Simulation summary

PET-OMAD-S (machine-learned potential) gives Hf2PdPt3 (P4mm) an elastic stiffness coefficient c44 of 68.30 GPa and a νH of 0.368.

r2SCAN gives Sn2Ge4Se2TeS3 (Cm) (remark: doubtful: it relaxed to a cell whose proportions differ from the given one's by over 8%) a ΔEf of -0.21 eV/atom.

LDA predicts that Sr3Sc4O9 (R-3m) has a me* of 0.59 m₀.

r2SCAN predicts that B1 hafnium(IV) carbide (+1.5% uniaxial strain along [110]) has an average volume per atom of 12.6 A^3/atom.

PBEsol predicts that TiAg3Se4 (P-43m) (remark: without LO-TO splitting) has a highest-frequency Γ mode without LO–TO splitting of 317 cm⁻¹.

Stillinger-Weber (force field) gives Zn5SeTe4 (R3m) a bulk modulus B of 61 GPa.

optB88-vdW predicts that CoPb2 (I4/mcm) has an average volume per atom of 21.3 A^3/atom.

HSE06 gives La2ZrScGe2 (Immm) (at 4 GPa) a computed Eg of 0.00 eV.

r2SCAN predicts that V6PtNi (Pm-3) has an average DOS within approximately ±0.2 eV of the Fermi level of 1.298 states/eV per atom.

RPA@r²SCAN predicts that ZrSn2O6 (P-31m) has a ΔEf of -2.42 eV/atom.

PET-OMAD-S (machine-learned potential) gives ScCu2Ga (P4/mmm) an average volume per atom of 14.9 A^3/atom. Experimentally, ScCu2Ga (Fm-3m) has a volume of 14.59 Å³/atom (diffraction).

MACE-MPA-0 (machine-learned potential) gives scandium monosilicate (Cmc2_1) an average volume per atom of 11.8 A^3/atom.

LDA gives W3Mo5 (Im-3m) a ΔEf of -0.01 eV/atom.

HSE06 gives In2Al5As6Sb (R3m) (-1.5% biaxial strain in the (0001) plane) a computed direct band gap of 0.327 eV.

AM05 predicts that Zn2Sn2Se3Te (Cm) has a me* of 0.34 m₀.

rVV10 gives NiGe (P4/nmm) (-1.5% biaxial strain in the (110) plane) (remark: without LO-TO splitting) a highest-frequency Γ mode without LO–TO splitting of 285 cm⁻¹.

r²SCAN+rVV10 gives Ge5S4Te (R-3m) a ΔEf of -0.17 eV/atom.

PBEsol gives Fr2NbSeI5 (I4mm) a me* of 0.74 m₀.

r2SCAN predicts that RhSi2 (Fm-3m) has an average volume per atom of 15.0 A^3/atom.

r²SCAN+SOC gives InAl2NAs2 (Cm) (at 4 GPa) an average DOS within approximately ±0.2 eV of the Fermi level of 0.041 states/eV per atom.

AFQMC gives AsSeBr (P21/m) a cohesive energy per atom of 2.610 eV/atom.

PBEsol0 predicts that Ba2ZrS2Se2 (I4/mmm) has a computed Eg of 1.79 eV.

DD-r²SCANH predicts that NaGaPbO4 (I-4) (on the lattice of NaGaGeO4) has a computed Eg of 4.05 eV.

PBEsol gives Y2SnS4 (C2/m) a hole effective mass (harmonic mean over directions) of 0.651 m₀, a Hill-averaged shear modulus GH of 24.71 GPa, a Hill-averaged Young's modulus of 63.90 GPa, a νH of 0.293 and a polycrystalline P-wave velocity of 4.638 km/s.

r²SCAN+D3(BJ)-ATM gives MgCdSnS3 (Cm) an average volume per atom of 20.6 A^3/atom.

r2SCAN gives HfZr5AuSn (Pmm2) a computed Eg of 0.00 eV.

r2SCAN predicts that InNiCu2Sn8 (I4/mmm) has a ΔEf of 0.10 eV/atom.

vdW-DF-cx gives YHBrI (P63mc) a ΔEf of -1.64 eV/atom.

mBEEF gives Rb4SSe (P4/mmm) a me* of 0.37 m₀.

evGW@r²SCAN predicts that Ga2Al2P3Sb (R3m) has a computed direct band gap of 1.368 eV.

HSE06 predicts that AgAlSe2 (R-3m) has a crystal density of 5.227 g cm⁻³, an average distance from each atom to its closest neighbor of 2.496 Å, a lattice parameter a of 3.745 Å, a c of 22.98 Å and an average distance from the Se site to its 4 nearest neighbors of 2.532 Å. In experiments on AgAlSe2 (chalcopyrite, I-42d), the density is 5.07 g/cm³ (X-ray).

r²SCAN+D3(BJ)-ATM predicts that Ca6AgAuIn4 (I4/mmm) has a ΔEf of -0.57 eV/atom.